Calculated properties

Within r²SCAN, a (001) film of La5P4As (about 11 Å thick ({110} on the underlying cubic axes)) is found to have a theoretical electronic band gap of 0.0 eV.
Within r2SCAN+SOC, the (100) surface of monoclinic Ag$_{4}$AuPd in C2/m (17.0 Å film) is found to have a theoretical electronic band gap of 0.0 eV.
Within HSE06, the (11-20) surface of Y2SiSe in R-3m (8.1 Å film) is found to have a theoretical electronic band gap of 0.0 eV.
The (100) surface of tetragonal NiPt$_{2}$ in I4/mmm (8.1 Å film) was studied in HSE06, where its theoretical electronic band gap equals 0.0 eV.
The (110) surface of cubic IrRhSiZn in F$\bar{4}$3m (4.2 Å film) was studied in HSEsol, where its theoretical electronic band gap equals 0.0 eV.
Within HSEsol, monoclinic Hf$_{3}$S$_{5}$Se$_{3}$Ti in Cm is found to have a theoretical electronic band gap of 1.1 eV.
Within HSE06+D3, Hf2ZrTiSe8 in C2/m is found to have a theoretical electronic band gap of 0.7 eV.
orthorhombic CoNi$_{2}$Pt$_{3}$ in Cmmm was studied in GAM, where its theoretical electronic band gap equals 0.0 eV.
The (101) surface of tetragonal CuSn$_{4}$Ti in P4/mcc (6.3 Å film) was studied in HSE06, where its theoretical electronic band gap equals 0.0 eV.
tetragonal BaCa$_{2}$SrTe$_{8}$ in P422 was studied in AM05, where its theoretical electronic band gap equals 0.2 eV.
A film with its surfaces parallel to the (11$\bar{2}$0) planes of AgBaPdZn (about 9 Å thick, with Mg for the outermost Ag) was studied in mBEEF, where its theoretical electronic band gap equals 0.0 eV.
Within HSE12, the (10-10) surface of NbTi2C3 in P-3m1 (10.7 Å film) is found to have a theoretical electronic band gap of 0.0 eV.
Within HSE06, the (010) surface of Sc2Se3 in P21/m (9.5 Å film) is found to have a theoretical electronic band gap of 2.2 eV. Experiment gives bulk Sc2Se3 (Fddd) a band gap of 2.13 eV.
Within HSE06, the (11$\bar{2}$0) surface of trigonal AlBNP in P3m1 (7.9 Å film) is found to have a theoretical electronic band gap of 2.6 eV.
Within HSE06, monoclinic Cd$_{5}$S$_{2}$Se$_{3}$ in C2 is found to have a theoretical electronic band gap of 1.7 eV.
The (10$\bar{1}$1) surface of trigonal As$_{2}$Na$_{2}$Th in P$\bar{3}$m1 (13.7 Å film) was studied in HSE06, where its theoretical electronic band gap equals 0.6 eV.
A film with its surfaces parallel to the (110) planes of Al$_{3}$CuFe$_{2}$ (about 8 Å thick, with Ag for the outermost Cu) was studied in HSE12s, where its theoretical electronic band gap equals 0.0 eV.
The (100) surface of monoclinic Al$_{3}$Si$_{2}$Y$_{2}$ in C2/m (5.0 Å film) was studied in HSE06, where its theoretical electronic band gap equals 0.0 eV.
The (110) surface of Ti2Nb2CN3 in P4mm (6.5 Å film) was studied in N12, where its theoretical electronic band gap equals 0.0 eV.
Within HISS, the (110) surface of Ta5Fe in P4/mmm (9.0 Å film) is found to have a theoretical electronic band gap of 0.0 eV.
The (11$\bar{2}$0) surface of rhombohedral CoCuLa$_{2}$O$_{6}$ in R$\bar{3}$ (5.5 Å film) was studied in GGA-PBEsol, where its theoretical electronic band gap equals 0.0 eV.
Hf3GaO in Cmcm was studied in HSEsol+SOC, where its theoretical electronic band gap equals 0.0 eV.
Within r2SCAN+SOC, MgYAgAu in I4/mmm is found to have a theoretical electronic band gap of 0.0 eV.
The (010) surface of monoclinic BiSb$_{3}$Te$_{6}$ in P2$_{1}$/m (8.5 Å film) was studied in HSE06, where its theoretical electronic band gap equals 1.0 eV. In experiments on bulk BiSb3Te6 (alloy, R-3m), the band gap is 0.17 eV (FTIR absorption edge).